Crystal, Symmetry, Case, Theory, Remark, Result, measured
tausonite (TiSrO3), -, -, revPBE, -, calculated Eg 1.77 eV, "band gap = 3.2 eV (powder, photoelectrochemical photocurrent spectrum)"
Sn2GeTe3, P-3m1, uniaxially strained by +1.2% along [1-100], GGA-PBE, -, strain energy 0.824 meV atom⁻¹; uniaxial stress σ (positive in tension) 0.701 GPa, -
Al2GaPAs2, P3m1, "biaxial ε∥ = +0.75%, (0001) plane", GGA-PBE, doubtful, direction-averaged optical dielectric constant 10.34, -
Pb2Ge5C, P3m1, -, MACE-MPA-0 (machine-learned potential), -, frequency of the lowest Γ-point optical mode (negative values denote imaginary frequencies) 26.91 cm^-1, -
Zr3HfO8, Pmmm, pressurized to 9 GPa, r²SCAN, doubtful, directional harmonic mean hole mass ⟨1/mh*⟩⁻¹ 0.705 m₀, -
Ba4As3, I-43d, -, GGA-PBEsol, -, cell parameter a 9.831 Å; crystal density 5.412 g/cc; mean NN distance 3.276 Å; minimum first-shell distance around Ba 3.276 Å; distance from Ba to its farthest first-shell neighbor 3.786 Å, -
AlGa2InO6, Cm, uniaxially strained by -1% along [001], GGA-PBE, -, volume per atom 11.4 A^3/atom, -
rutile TiO2, P4_2/mnm, "biaxial ε∥ = +3%, (100) plane", r²SCAN, -, frequency of the lowest Γ-point optical mode (negative values denote imaginary frequencies) -141.4 cm^-1, -